## Ag2HfMg [Fm-3m]
SCAN+rVV10 results
volume per atom: 17.9 Å³ per atom

## Al6As3P2Sb [P-4m2]
DFT-PBEsol results
volume per atom: 23.0 Å³ per atom

## La2MgY [P4mm], -0.8% biaxial strain in the (001) plane
SOGGA results
volume per atom: 30.3 Å³ per atom

## AgAuCa2Co2Ge4 [C222]
DFT-PBEsol results
remark: not the ground state
volume per atom: 17.8 Å³ per atom

## Ge2Si3Sn [I-4m2], at 3 GPa
DFT-r2SCAN results
volume per atom: 22.3 Å³ per atom

## In4AsPSb2 [Cm]
DFT-PBEsol results
volume per atom: 30.5 Å³ per atom

## AuGa3Sc3Si2 [P-62m]
WC results
volume per atom: 17.1 Å³ per atom

## In2AlP2As [P3m1]
GFN1-xTB (tight binding) results
volume per atom: 24.5 Å³ per atom

## MoNbPd4 [Pmmm]
DFT-PBEsol results
volume per atom: 14.9 Å³ per atom

## Mo3TaTi2 [P4/mmm]
DFT-HSE06 results
volume per atom: 15.9 Å³ per atom

## AlNiTa [Imma]
HSEsol results
volume per atom: 13.5 Å³ per atom

## Ag2Hg2P2SSe7 [P1]
DFT-PBEsol results
volume per atom: 23.8 Å³ per atom

## SrCaO2 [R-3m]
DFT-r2SCAN results
volume per atom: 15.4 Å³ per atom

## Ga3AlN3Sb [Cm], +1.2% biaxial strain in the (001) plane
DFT-PBEsol results
volume per atom: 14.5 Å³ per atom

## BaSrTa4O12 [P2/m]
DFT-r2SCAN results
volume per atom: 13.6 Å³ per atom

## HfZrAsP [R3m]
DFT-HSE06 results
volume per atom: 18.9 Å³ per atom

## α-germanium telluride [R3m]
DFT (LDA) results
volume per atom: 25.2 Å³ per atom
measured: GeTe (Fm-3m): volume 27.16 Å³/atom (diffraction)

## ScNbO4 (scandium niobate) [P21/c]
DFT-HSE06 results
volume per atom: 11.8 Å³ per atom

## Pt2As [I4/mmm]
DFT (LDA) results
volume per atom: 16.7 Å³ per atom

## Cu2GeTe4Zn [I-4], +0.5% biaxial strain in the (110) plane
DFT-r2SCAN results
volume per atom: 27.4 Å³ per atom

## Li7O6Ta [R3]
optB88-vdW results
volume per atom: 9.4 Å³ per atom

## Ca2Nb2O7 [C2/m]
DFT (LDA) results
volume per atom: 15.3 Å³ per atom
measured: Ca2Nb2O7 (Pna21): volume 12.72 Å³/atom (diffraction)

## CuZnAs [P63mc], +0.8% biaxial strain in the (11-20) plane
DFT-r2SCAN results
volume per atom: 17.9 Å³ per atom

## FIrS [P3m1], at 6 GPa
SevenNet-l3i5+D3(BJ) (machine-learned potential) results
volume per atom: 14.9 Å³ per atom

## Cu6HgIr2Mg3 [R3m]
DFT-PBEsol results
volume per atom: 14.5 Å³ per atom

## AgCl6Ta [R-3], at 1 GPa
DFT-PBEsol results
volume per atom: 23.1 Å³ per atom

## AgAu5Zn2 [I4/mmm]
HISS results
volume per atom: 16.7 Å³ per atom

## Br4Cl2CsSbZn [C2]
DFT-r2SCAN results
volume per atom: 37.0 Å³ per atom

## AuV5 [Cmmm]
DFT-HSE06 results
volume per atom: 13.7 Å³ per atom

## BiMoN3 [Cmcm]
DFT-r2SCAN results
volume per atom: 14.6 Å³ per atom

## Pd5Pb [R32]
DFT-PBEsol results
volume per atom: 15.8 Å³ per atom

## CuFeN [P4/nmm], at 12 GPa
r²SCAN-L results
remark: doubtful
volume per atom: 9.4 Å³ per atom